Simulation summary

Within HSE06@PBE, a free-standing 2D crystal of In2AlGaSe4 (remark: doubtful) is found to have an EA of 4.03 eV. Within rev-vdW-DF2, a free-standing 2D crystal of tetragonal SnPbO2 in P4/nmm, No. 129 (2 ML) is found to have an EA of 3.73 eV. The (10-10) face of hexagonal ZnTe (zinc telluride) in P6422, No. 181 (slab thickness = 6.2 Å) was studied in HSE06@PBE, where its EA equals 3.56 eV. In the lab, ZnTe (F-43m) shows an electron affinity of 3.5 eV (300 K). orthorhombic AlGa2P3(100) in Cmc21, No. 36 (slab thickness = 11.6 Å) was studied in PBE0@PBE, where its EA equals 3.25 eV. Within HSE06 hybrid DFT, a sheet of Pd2PtSeS5 (remark: doubtful) is found to have an EA of 4.88 eV. Within DFT (PBE), the (001) surface of TlI in Fm-3m (10.7 Å film) is found to have an EA of 2.94 eV. Experiment gives TlI (Cmcm) an electron affinity of 3 eV (p-type). Within HSE06@PBE, the (110) surface of Sr2InPO6 in Fm-3m (5.4 Å film) is found to have an EA of 2.30 eV. Within DFT-LDA, monoclinic Te5Se(100) in C2, No. 5 (slab thickness = 11.8 Å) is found to have an EA of 4.68 eV. Within HSE03, a sheet of GeSSe in P3m1 (1 layer) (remark: doubtful) is found to have an EA of 5.37 eV. trigonal BaCaGa4P4(11-20) in P-3m1, No. 164 (slab thickness = 3.9 Å) was studied in DFT (PBE), where its EA equals 2.61 eV. Within r2SCAN meta-GGA, a free-standing 2D crystal of WS2 (tungsten disulphide) is found to have an EA of 4.00 eV. zincblende gallium(III) nitride(110) (slab thickness = 6.4 Å) was studied in DFT (PBE), where its EA equals 3.93 eV. In experiments on GaN (P63mc), the electron affinity is 4.1 eV. Within HSE06@PBE, the (311) surface of SrH2 in Fm-3m (10.6 Å film) is found to have an EA of 1.73 eV. A neutral As-on-P antisite (site 3 of 5) in a sheet of Ge5SiAsP5 (36-atom cell) was studied in DFT-LDA (remark: doubtful), where its EA equals 4.43 eV. NaCl-type tin(II) selenide(110) (slab thickness = 8.4 Å) was studied in r2SCAN meta-GGA, where its EA equals 3.72 eV. In the lab, SnSe (orthorhombic (GeS-type, Pnma)) shows an electron affinity of 4.03 eV ((100) face, photoemission plus optical absorption). The (11-20) face of rhombohedral KBiO3 (potassium bismuthate) in R-3c, No. 167 (slab thickness = 6.0 Å) was studied in HSE06@PBE, where its EA equals 5.81 eV.